Simulation summary

crystal, symmetry, case, functional, remark, result, lab value
ordered Mg0.75Cd0.25Te, No. 215, -, DFT (r2SCAN), -, lattice constant a 6.484 Å; crystal density 4.238 g cm⁻³; ⟨dNN⟩ 2.802 Å; minimum first-shell coordination distance d_min of Mg 2.796 Å; maximum distance from Mg to its first-shell neighbors 2.796 Å, -
ZnHfN2, P3m1, -, AM05, -, volume per atom 11.8 A^3/atom, -
AgIn3La2, No. 156, -, HISS+SOC, -, calculated E_gap 0.00 eV, -
ordered Ba0.5Sr0.5Li2, No. 71, -, MACE-MPA-0 (machine-learned potential), -, lowest q = 0 optical phonon frequency ν_opt (minus sign if imaginary) -53.54 cm^-1, -
FeRh2Ta, No. 123, -, DFT-PBEsol, -, electronic density of states near the Fermi level (within about 0.2 eV) 0.835 states/eV per atom; mean Fermi velocity ⟨vF⟩ 3.713 10⁵ m/s; spin polarization P close to the Fermi level -3.24 %; Hill-averaged shear modulus GH 133.4 GPa; Young's modulus (Voigt–Reuss–Hill average) 337.6 GPa; elastic constant C11 329.9 GPa, -
ordered K0.5Na0.5MgAs, No. 99, -, DFT-PBEsol, without LO-TO splitting, highest phonon wavenumber at q = 0 (without LO–TO splitting) 300 cm^-1, -
RuTi3, No. 71, +2% biaxial strain in the (001) plane, r²SCAN+SOC, -, electronic density of states near the Fermi level (within about 0.2 eV) 1.016 states/eV per atom; mean Fermi velocity ⟨vF⟩ 2.656 10⁵ m/s, -
HNSr, No. 62, -, r²SCAN+D3(BJ), -, low-frequency dielectric constant 32.0, -
Co3Fe2Ni, No. 99, -, EAM (force field), -, elastic constant C44 104.1 GPa; Poisson's ratio from the Hill-averaged bulk and shear moduli 0.347; longitudinal wave velocity of the polycrystalline aggregate 5.077 km s⁻¹; transverse elastic wave velocity in the polycrystal 2.460 km s⁻¹; Debye temperature (elastic) 367.1 K, -
CaAu2AgZn2, P-3m1, -, DFT-PBEsol, -, ΔEf -0.41 eV/atom, -
As4Hg2PbSn, No. 121, on the lattice of Hg2SnGeAs4, HSE12s, -, calculated E_gap 0.00 eV, -
Ti2WPt, Fm-3m, on the lattice of Ti2WCu, r²SCAN+rVV10, doubtful, mean Fermi velocity ⟨vF⟩ 3.632 10⁵ m/s, -
Zn4InGaO7, P63/mmc, +1.2% biaxial strain in the (0001) plane, DFT-PBEsol, doubtful, ⟨ε∞⟩ 4.841; n∞ (orientational average) 2.200, -
Cl6Cs2InLi, No. 164, -, DD-r²SCANH+SOC, -, calculated E_gap 7.17 eV, -
In5As4Sb, R3m, -, hybrid DFT (HSE06), -, volume per atom 29.8 A^3/atom, -
ordered BaSrTiTe3.5Se0.5, No. 1, at 6 GPa, DFT-PBEsol, -, maximum distance from Te to its first-shell neighbors 2.557 Å; volumetric strain -16.02 %, -
Cu4LiZr, No. 216, +3% shear strain between [110] and [001], DFT (r2SCAN), -, ⟨dNN⟩ 2.550 Å; minimum first-shell coordination distance d_min of Cu 2.404 Å; maximum distance from Cu to its first-shell neighbors 2.493 Å, -
IrAgCu2, P4/mmm, at 5 GPa, DFT-PBEsol, without LO-TO splitting, highest phonon wavenumber at q = 0 (without LO–TO splitting) 245 cm^-1, -
FePdPt2, No. 123, -1.5% uniaxial strain along [110], N12, without LO-TO splitting, highest phonon wavenumber at q = 0 (without LO–TO splitting) 212 cm^-1, -
BaCa2O6Sr3, No. 12, -, SevenNet-l3i5+D3(BJ) (machine-learned potential), -, bulk modulus B0 87 GPa, -
HgSe, P3221, -2.25% uniaxial strain along [1-100], hybrid DFT (HSE06), doubtful: two programs disagree under PBEsol, ⟨dNN⟩ 2.487 Å; minimum first-shell coordination distance d_min of Se 2.486 Å; maximum distance from Se to its first-shell neighbors 2.492 Å, -
WC-type vanadium nitride, No. 187, -, SCAN+rVV10, -, calculated E_gap 0.00 eV, "VN (NaCl type, Fm-3m): band gap = 0 eV (a metal, no gap)"
BrCa4ClH6, No. 12, -, optB88-vdW, doubtful, conduction-band effective mass 0.63 m_e, -
Ag2ZnTiS3Te, Cm, -, DFT-PBEsol, doubtful, ⟨ε∞⟩ 10.77; n∞ (orientational average) 3.282, -
AlSbO4 (aluminum antimonate), No. 65, -, SOGGA11, -, largest normal-mode wavenumber at the simulation cell's Brillouin-zone center 780.7 cm^-1, -
AlCo4GeIn2, No. 47, +3% biaxial strain in the (001) plane, PBEsol+DMFT, -, calculated E_gap 0.00 eV, -
IrLaScSr2, No. 123, -, DFT (r2SCAN), -, volume per atom 38.1 A^3/atom, -
hcp lutetium, -, +3% biaxial strain in the (11-20) plane, PET-OMat-S (machine-learned potential), -, volume per atom 30.8 A^3/atom, unstrained Lu (P63/mmc): volume = 29.50 Å³/atom (diffraction)
Al3PAs2, Imm2, -, DFT (r2SCAN), -, maximum distance from Al to its first-shell neighbors 2.456 Å, -
Al3CuTi2, No. 166, -, EAM (force field), doubtful: it relaxed to a cell whose proportions differ from the given one's by over 8%, Hill-averaged shear modulus GH 24.82 GPa; Young's modulus (Voigt–Reuss–Hill average) 66.37 GPa; elastic constant C11 101.0 GPa; elastic constant C12 50.62 GPa; elastic constant C13 52.84 GPa; elastic constant C33 96.01 GPa, -
MoPt, No. 187, -, DFT-PBEsol, without LO-TO splitting, highest phonon wavenumber at q = 0 (without LO–TO splitting) 218 cm^-1, -
Hf2ZrTiO8, Imm2, -, TASK, -, calculated E_gap 3.52 eV, -